First-principles data

| crystal | space group | system | theory | remark | result | measured |
|---|---|---|---|---|---|---|
| MgAl$_{2}$O$_{4}$ spinel | Fd$\bar{3}$m | [110] axis strained by +1.6%, remaining dimensions unchanged | HSE12s | - | calculated energy gap 7.36 eV | - |
| Ta2Pd | P4/nmm | - | MS-PBEl | - | electronic DOS in a window of about ±0.2 eV centered on the Fermi energy 0.782 states/eV per atom | - |
| Sr$_{2}$AlTaO$_{6}$ | I4/m | - | PET-MAD-S 1.6 (machine-learned potential) | - | min. optical phonon freq. at Γ (imag. as negative) 58.91 1/cm | - |
| MgCd$_{2}$ZnSe$_{4}$ | P$\bar{4}$2m | - | PET-OMat-S (machine-learned potential) | - | Voigt–Reuss–Hill shear modulus 18.48 GPa; Young's modulus E in the Hill approximation 48.98 GPa; elastic stiffness c11 62.27 GPa; elastic stiffness c12 38.70 GPa; elastic stiffness c13 39.31 GPa; elastic stiffness c33 60.90 GPa | - |
| CsBa$_{2}$O$_{6}$I | R3 | - | SevenNet-0 (machine-learned potential) | - | E$_{f}$ -1.71 eV/atom | - |
| YAg3P | P4mm | - | PBEsol | - | electronic DOS in a window of about ±0.4 eV centered on the Fermi energy 0.365 states/eV per atom; maximum zone-centre vibrational frequency of the computational cell 302.6 1/cm | - |
| BeSe | P42/mnm | - | r2SCAN | - | average volume per atom 18.1 Å³ per atom | - |
| KNaMgTe2 | I-4m2 | - | MS2 | - | conduction-band effective mass 0.24 m0 | - |
| Y2Ni2Cu | Immm | - | PET-OMat-S (machine-learned potential) | - | bulk elastic modulus 91 GPa | - |
| GaAl2As3 | I-4m2 | -1% uniaxial strain along [001] | HSE06 | - | calculated energy gap 2.02 eV | - |
| AgBr | P42/mnm | - | GFN1-xTB (tight binding) | - | average volume per atom 33.0 Å³ per atom | AgBr (Fm-3m): volume = 24.07 Å³/atom (diffraction) |
| Ga4AlN5 | I-4 | - | PET-OMAD-S (machine-learned potential) | - | average volume per atom 11.2 Å³ per atom | - |
| Ag$_{2}$PbCl$_{4}$ | C2/m | - | PBEsol | - | transverse sound velocity v$_{t}$ of the polycrystalline aggregate 1.122 km/s; θ$_{D}$ from the mean sound velocity 126.2 K | - |
| Si$_{5}$C$_{4}$Ge | I$\bar{4}$m2 | - | r2SCAN | - | calculated energy gap 0.00 eV | - |
| VP | I41md | on the lattice of WP | WC | - | calculated energy gap 0.00 eV | - |
| Pb3CdTe3S | Pmmm | - | r2SCAN+rVV10+SOC | - | E$_{f}$ -0.43 eV/atom | - |
| Ba$_{2}$IrCu | R3m | - | r2SCAN | doubtful | ab-plane electron-phonon resistivity at 300 K 27.69 uOhm cm; c-axis electron-phonon resistivity at 300 K 15.32 uOhm cm; electron-phonon coupling constant λ 0.091; electronic mean free path at T = 300 K 28.21 nm | - |
| WP | P$\bar{6}$m2 | - | PET-OMAD-S (machine-learned potential) | - | relative energy vs. the Pnma polymorph -28.37 meV/atom | - |
| SiC | I2$_{1}$2$_{1}$2$_{1}$ | (001) plane strained biaxially by -1% | Tersoff (force field) | doubtful: it relaxed to a cell whose proportions differ from the given one's by over 8% | total energy per atom referenced to zero strain 2.502 meV/atom; average in-plane normal stress (+ tensile, − compressive) -3.622 GPa | - |
| Sc2IrNi3 | R-3m | - | HSE06 | - | E$_{f}$ -0.59 eV/atom | - |
| D022 VNi3 | I4/mmm | -0.8% uniaxial strain along [001] | BLYP | - | calculated energy gap 0.00 eV | - |
| In$_{2}$B$_{4}$N$_{3}$P$_{3}$ | C222 | - | LDA | - | average volume per atom 11.4 Å³ per atom | - |
| Mn4CoPd | P4/mmm | - | PBEsol | doubtful | calculated energy gap 0.00 eV | - |
| V2NiCu | P4/mmm | - | HSE06 | - | average volume per atom 11.9 Å³ per atom | - |